Ni2Co2RuSi10 (I4mm, tetragonal), at p = 4 GPa; PBEsol; volume: 12.8 Å³/atom
dinickel germanide (P63/mmc, hexagonal), at p = 6 GPa; PBEsol; volume: 11.1 Å³/atom
AlB2-type yttrium diboride (P6/mmm, hexagonal), +1.6% (0001) biaxial strain; PBEsol; volume: 12.1 Å³/atom; vs expt.: unstrained YB2 (P6/mmm): volume 11.98 Å³/atom (diffraction)
ordered Ga0.75In0.25N (P3m1, trigonal); PBE; volume: 13.0 Å³/atom
ordered In0.25Ga0.75Se (P3m1, trigonal); PET-OMat-S+D3(BJ) (machine-learned potential); volume: 25.7 Å³/atom
NbLiNaO2 (P3m1, trigonal), at p = 5 GPa; PBE; volume: 12.0 Å³/atom
ordered Sr0.5Ca0.5Zr0.5Ti0.5O3 (I-4, tetragonal); PET-MAD-S 1.6+D3(BJ) (machine-learned potential); volume: 12.4 Å³/atom
Cu2NiCo2 (P3m1, trigonal), +1.5% [0001] uniaxial strain; EAM (force field); volume: 11.5 Å³/atom
Al3Ga4PAs6 (R3m, rhombohedral), at p = 3 GPa; SCAN; volume: 21.6 Å³/atom
ordered AlSb0.8As0.2 (I-4, tetragonal); PET-MAD-S 1.6+D3(BJ) (machine-learned potential); volume: 27.7 Å³/atom
ordered Cd0.5Zn0.5S0.5Se0.5 (Pmm2, orthorhombic), +1.6% [001] uniaxial strain; PBE; volume: 24.8 Å³/atom
sinoite (disilicon dinitride oxide), -2% [100] uniaxial strain; PET-OMat-S (machine-learned potential); volume: 12.0 Å³/atom; vs expt.: unstrained Si2N2O (Cmc21): volume 11.82 Å³/atom (diffraction)
MgZnO2 (Cm), -1.5% uniaxial strain along [100]; rigid-ion Morse (force field); volume: 11.8 Å³/atom
vacancy-ordered double perovskite cesium hexachlorostannate, at p = 1 GPa; PBEsol; volume: 28.7 Å³/atom; vs expt.: Cs2SnCl6 (Fm-3m) at ambient pressure: volume 30.97 Å³/atom (diffraction)
Ga6P5As (Cm); GFN1-xTB (tight binding); volume: 22.7 Å³/atom
RuGe2 (Cmce, orthorhombic); MACE-MPA-0 (machine-learned potential); volume: 16.7 Å³/atom
α-manganese telluride; LDA; volume: 21.5 Å³/atom; vs expt.: volume 25.08 Å³/atom (diffraction)
GeSiN2O (Cm), -0.75% biaxial strain in the (100) plane; PBEsol; volume: 12.7 Å³/atom
Zr2GeSiO8 (P-4m2), +1.5% biaxial strain in the (100) plane; PET-OMat-S (machine-learned potential); volume: 25.2 Å³/atom
Ga2NP (P3m1, trigonal), +0.75% [11-20] uniaxial strain; PBE; volume: 16.2 Å³/atom
Cd2Hf (Fd-3m, cubic); PET-OMat-S (machine-learned potential); volume: 21.3 Å³/atom
Cd2Cu2N (P4/mmm, tetragonal); PET-OMat-S (machine-learned potential); volume: 16.3 Å³/atom
Co3Ni3Cd2N2 (Pmmm); PBEsol; volume: 10.9 Å³/atom
GeSi3 (P3m1); PET-OMat-S (machine-learned potential); volume: 21.1 Å³/atom